DFT results

formula & space group & system & experiment & method & remark & result \\
\hline
O$_{6}$Pb$_{2}$SnTi & Fm$\bar{3}$m, cubic & - & - & DFT-PBE & - & crystallographic density D$_{x}$ 8.517 g/cm³; mean nearest-neighbour distance 2.159 Å; a 8.082 Å; minimum Pb–neighbor distance d$_{min}$ 2.858 Å \\
HfN$_{6}$Ti$_{2}$W$_{3}$ & P3m1, trigonal & +1% isotropic strain within the (0001) plane & - & PET-OMAD-S (machine-learned potential) & - & volume per atom 10.2 Å³ per atom \\
Ba$_{2}$NbO$_{6}$Ti & P4/mmm, tetragonal & - & - & DFT-PBEsol & - & volume per atom 13.2 Å³ per atom \\
Be3ZnO4 & Amm2 & - & - & SevenNet-0 (machine-learned potential) & - & volume per atom 8.6 Å³ per atom \\
Mg$_{2}$O$_{3}$Zn & Pmmm, orthorhombic & at a pressure of 3 GPa & - & DFT-PBEsol & - & min. optical phonon freq. at Γ (imag. as negative) 127.0 1/cm; one-third of the trace of the high-frequency dielectric tensor 3.800; polarization-averaged long-wavelength refractive index 1.949 \\
15R-carborundum & - & +2.4% isotropic strain within the (0001) plane & SiC (6H, P63mc): hole mass 1 m_e (p-type, Hall measurements) & DFT (LDA) & - & m$_{h}$* (harmonic average over directions) 0.533 m_0 \\
ζ′-Au$_{5}$Sn & - & -2.25% isotropic strain within the (0001) plane & unstrained Au5Sn (R32): volume 17.88 Å³/atom (diffraction) & DFT-PBE & - & volume per atom 18.5 Å³ per atom \\
alpha-sodium vanadium trioxide & - & - & a = 10.543, b = 9.458, c = 5.876 Å (powder XRD, on the paper's own axes), density 2.91 g/cm³ (α, monoclinic, single crystal, calculated from measured cell, X-ray density) & DFT-PBE & - & a 10.83 Å; cell parameter along the b axis 9.789 Å; c 5.972 Å; crystallographic density D$_{x}$ 2.727 g/cm³; mean nearest-neighbour distance 1.832 Å; ∠(a, c) of the conventional cell 110.2 deg \\
copper(II) sulphide & F$\bar{4}$3m, cubic & - & CuS (P63/mmc): volume 17.01 Å³/atom (diffraction) & PET-MAD-S 1.6 (machine-learned potential) & - & volume per atom 17.2 Å³ per atom \\
AgF$_{6}$Pb & P$\bar{1}$, triclinic & - & - & PET-MAD-S 1.6 (machine-learned potential) & - & formation energy -1.77 eV atom⁻¹ \\
titanium disulphide & - & freestanding sheet & - & hybrid DFT (HSE06) & - & electron affinity (EA) 5.45 eV \\
Hg$_{2}$Mg$_{2}$Se$_{3}$Te & R3m, rhombohedral & - & - & DFT-PBEsol & doubtful & C44 10.86 GPa; Poisson's ratio (Voigt–Reuss–Hill average) 0.381; v$_{L}$ (polycrystal) 3.239 km s⁻¹; isotropic aggregate V$_{S}$ 1.420 km s⁻¹; Debye temperature from elastic wave velocities 155.2 K \\